First-principles data

Na₃V₆N₁₁ (#100) by r²SCAN0 -> computed direct band gap 2.906 eV
TaNbO₅ (#107) by PBEsol (remark: doubtful) -> direction-averaged hole mass mh (harmonic mean) 1.459 m_e
Cu₆InAuS₄ (#148) by PET-OMAD-S (machine-learned potential) -> elastic stiffness constant C11 91.67 GPa, elastic stiffness constant C12 59.13 GPa, elastic stiffness constant C13 45.83 GPa, elastic stiffness constant C33 57.30 GPa, elastic stiffness constant C44 0.17 GPa
LiGaTe₂ (#166) by SCAN -> D(E) averaged from about 0.2 eV below to about 0.2 eV above EF 0.290 states/eV per atom, avg. Fermi velocity vF 4.626 10⁵ m/s
Cr₂SbO₅ (#141) by PBE+U -> highest spin moment of any atom 3.180 Bohr magnetons
CdI2-type MgI₂, (0001)-plane biaxial strain: -1.2% by CHGNet 0.3.0+D3(BJ) (machine-learned potential) -> volume per atom 33 A^3/atom [measured: unstrained MgI2 (P-3m1): volume 34.18 Å³/atom (150 K, diffraction)]
Mg₂MnOsO₆ (#14) by r²SCAN -> computed band gap on the k-point mesh, which may exceed the true gap (0 if below 0.1 eV) 0.63 eV
Mg₄MnNi₃O₈ (#166) by r²SCAN -> highest spin moment of any atom 4.500 Bohr magnetons